Simulation summary

- Lu₂CaO₄ in Pnma, no. 62, (100) slab: r2SCAN E_surf 1.21 J m-2
- BeAl2SiN4 in I-42m, temperature: 300, grain: 20: r2SCAN phonon thermal conductivity along the c axis at 300 K from r2SCAN Boltzmann transport calculations 118.49 W/m-K
- TiSnCl6 in R3: r2SCAN+rVV10 magnetic moment 0.00 Bohr magnetons per atom
- CuBiSe₂ in Pnma, no. 62: Meep, on r2SCAN with the gap of HSE06 wire-grid polarizer extinction ratio at 365 nm 30.7 dB, WGP transmittance at 365 nm 65 %
- Al₄MgCaC₄ in P3̄m1, no. 164: r2SCAN magnetic moment 0.00 Bohr magnetons per atom
- Ga₂In₆SeS₇ in P1, no. 1: DD-r2SCANH with spin-orbit coupling DD-r²SCANH direct–fundamental gap difference E_g,dir − E_g 0.38 eV
- NiAs-type magnesium selenide: r2SCAN+rVV10 density ρ 4.21 g/cm^3, signed distance to the hull of all other phases (positive above) 13 meV/atom, atomisation energy per atom 3.72 eV/atom [experimental value: MgSe (phase not stated): density = 4.21 g/cm³, cohesive energy = 662 kJ/mol (heats of formation)]
- Rh₃Pa₃Sb₄ in Imm2, no. 44: r2SCAN max. atomic moment 1.28 μ_B, μ_0M 0.00 T, magnitude of the spin polarization at the Fermi level 0.00 %, magnetic energy difference ΔE = E_other − E_FM (lowest-energy other order) -16 meV per magnetic atom
- NaInSn3Ge2 in P21212: r2SCAN magnetic moment 0.00 Bohr magnetons per atom
- Co2PtAl3 in P-3m1, (0001) surface: r2SCAN E_surf 2.29 J m-2
- KAsS₂ in Cc, no. 9: r2SCAN+rVV10 magnetic moment 0.00 Bohr magnetons per atom
- Sn₂CdCu₄AgTe₄Se₄ in P4̄2m, no. 111: r2SCAN with the coupling to phonons electronic specific heat coefficient γ calculated with r2SCAN 15.46 mJ/(mol K²)
- IrHf₂ in Fd3̄m, no. 227: r2SCAN photon-energy span of the hyperbolic band 0.00 eV, CIELAB chroma 5, lightness index L* 76, CIELAB a* 5, b* 0.0, minimum ħω_p over polarizations 1.91 eV
- Sc₄Ag₃NaS₈ in R3̄m, no. 166: HSEsol computed minimum direct band gap 2.61 eV, density ρ 4.30 g/cm^3, signed distance to the hull of all other phases (positive above) 30 meV/atom
- Zn₃Si₂As₆H₄ in I4̄2d, no. 122: r2SCANh electronic part of the relative permittivity (ε_el) 7.92, lowest Γ-point optical vibrational wavenumber 41 cm⁻¹, highest Γ-point phonon frequency including LO–TO splitting 2265 cm⁻¹
- BePaCSb in P4/nmm, no. 129: r2SCAN heat of formation -0.32 eV/atom
- BaRb₂GeTe₄ in P2₁2₁2₁, no. 19: r2SCAN+rVV10 heat of formation -1.09 eV/atom
- Pb3Bi2Te6 in R-3m: r2SCAN+rVV10 shear modulus of elasticity 22 GPa, Young's modulus E 54 GPa
- NiZnGa4 in P4/mmm, (102) surface, no spin: PBEsol E_surf 0.81 J m-2
- Ag2MgSiSe4 in I-42m: AMSET without the carriers' screening of phonons (r2SCAN's bands fitted to HSE06's, with spin-orbit coupling) electron mobility at 600 K (AMSET) 113 cm²/Vs, n-type PF_max at 600 K calculated with AMSET 4.7 μW/(cm K²), S (AMSET, n_e = 10¹⁹ cm⁻³, T = 600 K) -184 μV/K, zT_max (n-type, 600 K, assumed κ_lat) 0.24, AMSET electron mobility along the second-best axis at 600 K 115 cm²/Vs, polar optical phonon scattering rate of electrons in the pure crystal at 600 K 71.5 per ps
- ZnBeSi2N4 in P21: HSE06 heat of formation -1.05 eV/atom
- Ni₈Ge₃O₁₆As in Pm, no. 6: r2SCAN density ρ 6.02 g/cm^3, signed distance to the hull of all other phases (positive above) 42 meV/atom, atomisation energy per atom 4.87 eV/atom
- Bi2Ti4O11 in C2/c: r2SCAN+rVV10 atomic volume 12.1 Å3/atom [experimental value: volume = 12.20 Å³/atom (diffraction)]
- CoNiAgO₄ in Pbcm, no. 57: r2SCAN atomic volume 11.8 Å3/atom
- CrMg₇S₈ in I4/mmm, no. 139: r2SCAN density ρ 2.85 g/cm^3, signed distance to the hull of all other phases (positive above) 22 meV/atom, atomisation energy per atom 3.99 eV/atom
- Nb₂Ta₂SnTi₃Al₄O₂₄ in Pm, no. 6, gap: G0W0, wavelength: 193, period: 100, width: 30, height: 150: Meep, on r2SCAN with the gap of G0W0@r2SCAN wire-grid polarizer extinction ratio at 193 nm 38.7 dB, WGP transmittance at 193 nm 26 %
- BiMgCdAlTe2 in P3m1: G0W0 with spin-orbit coupling computed bandgap 0.74 eV
- Sc₂ZnS₄ in Fd3̄m, no. 227: r2SCAN computed minimum direct band gap 0.94 eV [experimental value: optical gap = 2.1 eV (at 300 K, by optical measurement)]
- OsIr₂Te₆ in Pnma, no. 62, element: Te: r2SCAN, harmonic lowest Γ-point optical phonon frequency (r2SCAN, negative if imaginary) 20 cm⁻¹, highest zone-centre mode frequency from r²SCAN, neglecting LO–TO splitting 222 cm⁻¹, softest cell-doubling zone-boundary phonon in r2SCAN (imaginary frequencies given as negative) 12 cm⁻¹, largest imaginary phonon frequency (r2SCAN, given as negative, 0 if none) 0 cm⁻¹, highest lattice vibrational frequency from the r2SCAN meta-GGA 223 cm⁻¹, average phonon frequency (r2SCAN) 147 cm⁻¹
- CdMg₃Li₈Si₄Te₁₆ in P4̄, no. 81: r2SCAN heat of formation -0.73 eV/atom
- CaCd₂O₆ in Pbca, no. 61: r2SCAN0 computed bandgap 4.58 eV
- OsCo₂Ge₄ in I4₁/a, no. 88, (211) slab, no spin: r2SCAN E_surf 1.76 J m-2